Simulation summary

ordered Mg₀.₅Hg₀.₅S in #122, neutral Mg-site vacancy (V_Mg), calculated in a cell of 40 atoms by HSE06 → calculated widest band gap in the vicinity of the Fermi level 1.823 eV, calculated HOMO-LUMO gap 0.000 eV, total spin moment m_s of the cell 2 Bohr magnetons, largest local spin magnetic moment μ_spin 0.278 Bohr magnetons
In₃Ga₃P₂As₄ in #156 by HSE06 → calculated widest band gap in the vicinity of the Fermi level 0.826 eV, calculated HOMO-LUMO gap 0.826 eV
Pb5SSe2Te2 in C2/m, neutral Se vacancy, 30-atom cell by HISS+SOC → calculated widest band gap in the vicinity of the Fermi level 0.495 eV, calculated HOMO-LUMO gap 0.495 eV
FrPbF₃ in #221, In on the Pb site (In_Pb), on 1 of 7 sublattice sites by DSH → calculated widest band gap in the vicinity of the Fermi level 2.929 eV, calculated HOMO-LUMO gap 2.490 eV, total spin moment m_s of the cell 1 Bohr magnetons, largest local spin magnetic moment μ_spin 0.285 Bohr magnetons
ordered Rb₀.₅K₁.₅CdSn in #6 by HSE06 → calculated widest band gap in the vicinity of the Fermi level 0.337 eV, calculated HOMO-LUMO gap 0.337 eV
ordered MgSnP₀.₅As₁.₅ in #5, N on the P site (N_P), on 1 of 4 sublattice sites by TM → calculated widest band gap in the vicinity of the Fermi level 0.634 eV, calculated HOMO-LUMO gap 0.634 eV
Li₂NbO₃ in #12 by HSE06 → calculated widest band gap in the vicinity of the Fermi level 2.497 eV, calculated HOMO-LUMO gap 1.668 eV
Sb₄O₅Cl₂ in #14 by DD-RSH-CAM → calculated widest band gap in the vicinity of the Fermi level 4.504 eV, calculated HOMO-LUMO gap 4.504 eV [measured: optical gap 3.38 eV (from a Tauc plot that assumes a direct gap, at an unstated temperature, by diffuse reflectance, on a powder)]
Na2CaP2O7 in P-1, neutral Na vacancy (6-fold site), 48-atom cell by HSE06 → calculated widest band gap in the vicinity of the Fermi level 6.549 eV, calculated HOMO-LUMO gap 0.060 eV, total spin moment m_s of the cell 1 Bohr magnetons, largest local spin magnetic moment μ_spin 0.183 Bohr magnetons
Ba₃WO₆ (tribarium tungstate) in #12, Sr on the Ba site (Sr_Ba) (5-fold site), on 1 of 12 sublattice sites by PBEsol → calculated widest band gap in the vicinity of the Fermi level 2.636 eV, calculated HOMO-LUMO gap 2.636 eV
Cs₂MgCrH₆ in #164, neutral Cs-site vacancy (V_Cs), calculated in a cell of 30 atoms by CAM-B3LYP → calculated widest band gap in the vicinity of the Fermi level 3.057 eV, calculated HOMO-LUMO gap 0.000 eV, total spin moment m_s of the cell 7 Bohr magnetons, largest local spin magnetic moment μ_spin 2.352 Bohr magnetons
Ca₂NI in #194, neutral N-site vacancy (V_N), calculated in a cell of 32 atoms by DSH (remark: doubtful: the run may have ended in a false, metastable or unconverged electronic or spin state) → calculated widest band gap in the vicinity of the Fermi level 2.003 eV, calculated HOMO-LUMO gap 0.000 eV, total spin moment m_s of the cell 0.500 Bohr magnetons, largest local spin magnetic moment μ_spin 0.020 Bohr magnetons
RbCdZrF7 in Cmcm by HSE06 → calculated widest band gap in the vicinity of the Fermi level 7.438 eV, calculated HOMO-LUMO gap 7.438 eV
B1 magnesium oxide, Na on the Mg site (Na_Mg), on 1 of 16 sublattice sites by vdW-DF-C09 → calculated widest band gap in the vicinity of the Fermi level 4.813 eV, calculated HOMO-LUMO gap 0.000 eV [measured: undoped MgO (rocksalt, Fm-3m): band gap 7.77 eV (300 K)]
Li₂PdBr₆ in #162, neutral Li-site vacancy (V_Li), calculated in a cell of 27 atoms by r²SCAN+D3(BJ) → calculated widest band gap in the vicinity of the Fermi level 1.074 eV, calculated HOMO-LUMO gap 0.000 eV
SrHN in #63 by HSE06 → calculated widest band gap in the vicinity of the Fermi level 2.383 eV, calculated HOMO-LUMO gap 2.383 eV
Ag₂InAsTe₄ in #82 by LDA → calculated widest band gap in the vicinity of the Fermi level 0.447 eV, calculated HOMO-LUMO gap 0.447 eV
Ba₂OsInO₆ in #225, neutral Ba-on-In antisite defect (Ba_In), calculated in a cell of 40 atoms by HSE06 (remark: not the ground state) → calculated widest band gap in the vicinity of the Fermi level 0.418 eV, calculated HOMO-LUMO gap 0.258 eV, total spin moment m_s of the cell 11 Bohr magnetons, largest local spin magnetic moment μ_spin 2.141 Bohr magnetons
CsPbCO₃F in #187, Si on the C site (Si_C), on 1 of 6 sublattice sites by r²SCAN0 (remark: doubtful: the cell's symmetry or starting geometry may have kept it from a lower structure) → calculated widest band gap in the vicinity of the Fermi level 5.907 eV, calculated HOMO-LUMO gap 5.907 eV [measured: undoped CsPbCO3F (P-6m2): band gap 4.15 eV]
CaIn₂TiO₆ in #146, neutral O-site vacancy (V_O) (3-fold site), calculated in a cell of 40 atoms by DD-PBE0 → calculated widest band gap in the vicinity of the Fermi level 3.238 eV, calculated HOMO-LUMO gap 3.238 eV
Ag₂ZnSnS₃Te in #1, I on the Te site (I_Te), on 1 of 5 sublattice sites by HSE06 → calculated widest band gap in the vicinity of the Fermi level 0.405 eV, calculated HOMO-LUMO gap 0.405 eV, largest local spin magnetic moment μ_spin 0.185 Bohr magnetons
ordered In₀.₁₂₅Al₀.₈₇₅P₀.₂₅As₀.₇₅ in #160, neutral Al-site vacancy (V_Al) (site 7 of 7), calculated in a cell of 48 atoms by HSE06 → calculated widest band gap in the vicinity of the Fermi level 1.040 eV, calculated HOMO-LUMO gap 0.000 eV
Al₇As₄Sb₃ in #44, neutral Al-site vacancy (V_Al) (site 1 of 4), calculated in a cell of 28 atoms by HISS → calculated widest band gap in the vicinity of the Fermi level 0.899 eV, calculated HOMO-LUMO gap 0.000 eV, total spin moment m_s of the cell 1 Bohr magnetons, largest local spin magnetic moment μ_spin 0.327 Bohr magnetons [measured: Al7As4Sb3 (alloy, F-43m): band gap 1.64 eV (film, photocurrent spectrum)]
Mg4Zn4S7Se in Pm by r²SCAN+D4 → calculated widest band gap in the vicinity of the Fermi level 2.786 eV, calculated HOMO-LUMO gap 2.786 eV